First-principles data

Experimentally, bulk NaInO2 (R-3m) has a band gap of 3.9 eV (powder). HSE06@PBE gives the (10-10) facet of sodium indate (NaInO2) (No. 166) (5.7 Å film) a theoretical E_gap of 2.09 eV.
Experimentally, AlAs (F-43m) has a = 5.66 Å (298 K) and a density of 3.73 g/cm³ (300 K). r2SCAN gives B3 aluminum arsenide an a of 5.676 Å, a D_calc of 3.701 g cm⁻³, an avg. NN distance r_NN of 2.458 Å and a mean interatomic distance between arsenic and its 4 nearest neighbouring atoms of 2.458 Å.
r2SCAN predicts that a (110)-oriented LaSO surface (No. 64) (13.4 Å film) has a γ_surf of 0.97 J/m2.
r2SCAN+D3(BJ) predicts that a sheet of As (Cmce) (3 layers) has an avg. NN distance r_NN of 2.470 Å, a geometric thickness (center to center of the outermost atoms) of 13.46 Å and a mean interlayer spacing ⟨d⟩ of 5.539 Å.
As measured, bulk NbP (I41md) has a band gap of 0 eV (a metal, no gap). MS2 gives the (110) facet of niobium phosphide (NbP) (No. 109) (7.1 Å film) a theoretical E_gap of 0.00 eV.
PBEsol predicts that neutral V(Li) in LiGaSiO4 (No. 12) (28-atom cell, from the pure elements) has a defect formation energy of 5.20 eV.
r2SCAN gives a (001) slab of zinc metastannate (ZnSnO3) (about 12 Å thick, with S for the outermost O) a theoretical E_gap of 0.65 eV.
PET-OMat-S (machine-learned potential) predicts that a (11-20)-oriented AlBN2 surface (No. 156) (8.6 Å film) has a γ_surf of 0.90 J/m2.
PBEsol predicts that CoAg (R-3m) has a density of states within about 0.2 eV of the Fermi energy of 1.091 states/eV per atom, an average Fermi velocity of 3.280 10⁵ m/s, a spin polarisation of the electronic states near the Fermi level of -73.65 % and a maximum site-projected spin moment of 1.753 μB.
GFN1-xTB (tight binding) gives 1T-titanium(IV) sulfide (under +1.5% of biaxial strain in the (0001) plane) a density of states within about 0.4 eV of the Fermi energy of 0.542 states/eV per atom.
PBEsol predicts that a (110)-oriented germanium-IV surface (4.9 Å film, hydrogen-capped) has an E_surf with the bulk solid and H2 molecules as reference states of 0.372 J/m2.
PBEsol gives In2TeS (No. 31) an a of 4.190 Å, a unit-cell edge length b of 11.12 Å, a unit-cell parameter c of 4.651 Å, a D_calc of 5.966 g cm⁻³, an avg. NN distance r_NN of 2.673 Å and a minimum interatomic distance of 2.512 Å.